First-principles data

r²SCAN+rVV10, with HSE06's ε∞ predicts that Mn6Sb2S9 (P-31m) has an εs of 42.8. DFT (r2SCAN) gives BiO2 (C2/c) an εs of 26.2. r²SCAN, with PBEsol's ε∞ gives Gd3NbO7 (Ama2) an εs of 39.7. r²SCAN+U, with HSE06's ε∞ gives MnTi2O5 (Cmcm) an εs of 23.6. r²SCAN+U, with HSE06's ε∞ gives Na2NiTiO4 (P2/c) an εs of 17.6. Experimentally, RbNbO3 (Amm2) has a static permittivity of 76 (powder, 200 K, dielectric measurement). DFT (r2SCAN) predicts that rubidium niobate (RbNbO3) (R3m) has an εs of 19.8. r²SCAN+U, with HSE06's ε∞ gives Na10Cu5Ti4GeO20 (C2/m) an εs of 26.5. r²SCAN+rVV10 predicts that Pb3Bi2Te6 (P3112) has an εs of 253.8. r²SCAN+U, with HSE06's ε∞ gives Ca4Al3CrSiBO14 (P1) an εs of 10.1. DFT (r2SCAN) predicts that Sr18PdTi6Ge2O36 (Fmmm) has an εs of 43.9. As measured, Gd2O3 (cubic anti-bixbyite, Ia-3) has a static permittivity of 14. r²SCAN, with HSE06's ε∞ predicts that Gd2O3 (C2/m) has an εs of 26.1. r²SCANh predicts that LiGaAs4 (P41) has an εs of 10.2. DFT (r2SCAN) gives CaScAsF2 (P3m1) an εs of 19.5. HSEsol gives scandium(III) sulfide (Sc2S3) (Cmc2_1) an εs of 17.1. When TiO2 (P42/mnm) is measured, the static permittivity is 173 (rutile, single crystal, along the principal crystal axis). r²SCAN+U gives rutile (titanium dioxide) an εs of 162.2. r²SCAN+U, with HSE06's ε∞ predicts that V3MoO6 (R3) has an εs of 16.3. r²SCANh predicts that HgAsP (Pna21) has an εs of 15.4. PBE0 predicts that beryllium chloride (BeCl2) (Pa-3) has an εs of 3.8. hybrid DFT (HSE06) gives BaPb4O5 (P4/n) an εs of 13.8. HSEsol gives ZnAl3As3Se (Pmn2_1) an εs of 10.1. HSE06+D3 predicts that TlAlTe2 (I-42d) has an εs of 21.2. hybrid DFT (HSE06) gives rock-salt MgSe (Fm-3m) an εs of 17.9. In experiments on VO2 (P21/c), the static permittivity is 30 (monoclinic, low-temperature insulating phase, approximate). r²SCAN+U, with PBEsol+U's ε∞ gives vanadium dioxide(M1) an εs of 221.9. DFT (r2SCAN) gives Li2ThAs2 (P-3m1) an εs of 20.0. HSEsol gives Tl2BaHfTe4 (I-42m) an εs of 18.6. r²SCANh predicts that BeZnP4 (P4_1) has an εs of 8.9. PBE0 gives Cs2RbTaO4 (R-3) an εs of 7.8. r²SCANh gives Cu3SiSe3 (R-3) an εs of 11.7. r²SCANh gives Zn2SnS4 (I-4) an εs of 8.6. Measurements on PbTiO3 (tetragonal perovskite, P4mm) find a static permittivity of 200 (298 K). r²SCANh gives lead titanate (PbTiO3) (R3m) an εs of 192.2. r²SCAN+rVV10 predicts that La2O2(O2) (P-1) has an εs of 12.2. In the lab, ZnS (cubic, F-43m) shows a static permittivity of 8 (298 K). hybrid DFT (HSE06) predicts that ZnS (Pa-3) has an εs of 11.4.